Calculated properties

We ran DFT-LDA on AlBNSb in P-6m2 and found that its V/N is 16 Å3/atom.
When Al4ZrC4 in P-3m1 (-2% uniaxial strain along [1-100]) is calculated with PET-MAD-S 1.6 (machine-learned potential), the V/N is 12 Å3/atom.
When B2 NiAl in Pm-3m is calculated with MEAM (force field), the V/N is 12 Å3/atom. In the lab, NiAl (Pm-3m) shows a volume of 11.96 Å³/atom (diffraction).
We ran r2SCAN meta-GGA on calcite-type SrCO3 in R-3c (-1.5% uniaxial deformation along [1-100]) and found that its V/N is 14 Å3/atom. When unstrained SrCO3 (Pnma) is measured, the volume is 12.95 Å³/atom (diffraction).
When WSiGe in P3212 (+0.75% uniaxial strain along [0001]) is calculated with MACE-MPA-0 (machine-learned potential), the V/N is 14 Å3/atom.
We ran r2SCAN meta-GGA on CsCl-type LaHg in Pm-3m and found that its V/N is 30 Å3/atom. Experimentally, LaHg (Pm-3m) has a volume of 28.85 Å³/atom (diffraction).
When HfMoN2 in Pnnm (-0.5% uniaxial strain along [010]) is calculated with PET-OMAD-S (machine-learned potential), the V/N is 11 Å3/atom.
When Ca2Ga2O5 in Ima2 is calculated with DFT (PBE), the V/N is 13 Å3/atom.
We ran DFT (PBEsol) on SnO2 in P21 and found that its V/N is 22 Å3/atom. When SnO2 (P42/mnm) is measured, the volume is 11.92 Å³/atom (diffraction).
We ran DFT (PBE) on half-Heusler TiFeSb (remark: doubtful) and found that its V/N is 18 Å3/atom.
We ran DFT (PBEsol) on rutile-type WO2 and found that its V/N is 11 Å3/atom. In experiments on WO2 (P21/c), the volume is 11.09 Å³/atom (diffraction).
We ran CHGNet 0.3.0 (machine-learned potential) on trigonal Te in P3121 (ε_biax = -1% in the (0001) plane) (remark: doubtful: it relaxed to a cell whose proportions differ from the given one's by over 8%) and found that its V/N is 38 Å3/atom. In experiments on unstrained Te (P3121), the volume is 34.00 Å³/atom (diffraction).